[r²SCAN] SrCu2Si2(103) slab in I4/mmm: vacuum work function = 3.50 eV
[r²SCAN] zinc-blende BP in F-43m, (211) surface (remark: may be polar): surface energy = 2.45 J/m^2
[r²SCAN] BiCrO3 in R3c: maximum local moment m_max = 2.36 Bohr magnetons, μ_0M_s = 0.00 T, ferromagnetic stabilization energy relative to the lowest competing magnetic order = -24 meV per magnetic atom [measured: BiCrO3 (C2/c): saturation moment per atom = 0.01 μB (in a saturating field, approximate weak net moment of antiferromagnet, below 120 K); BiCrO3 (C2/c): ordered moment = 2.55 μB (for Cr, by neutron diffraction)]
[r2SCAN+U] CrSb2O6 in C2/c: theoretical electronic band gap = 2.37 eV
[r2SCAN+rVV10] CsSc2AsSe2 in P63/mmc: mean surface energy of the equilibrium morphology = 0.67 J/m^2, fractional area of the dominant set of symmetry-equivalent faces on the Wulff polyhedron = 34 %, flatness of the crystal's equilibrium form = 1.13, elongation of the Wulff shape = 1, Wulff shape sphericity Ψ = 0.91, formation energy of a 5-nanometer particle = -1.627 eV/atom
[r2SCAN+rVV10] Hf21Te6Se8 in Imm2, treated as non-magnetic: volume = 22.5 Å³ per atom
[r²SCAN] KNaAs3 in Fddd: enthalpy of formation = -0.46 eV/atom
[r²SCAN] TaNi6Te2(010) slab in Cmmm: r²SCAN adsorption energy E_ads of molecularly adsorbed H2O = -0.38 eV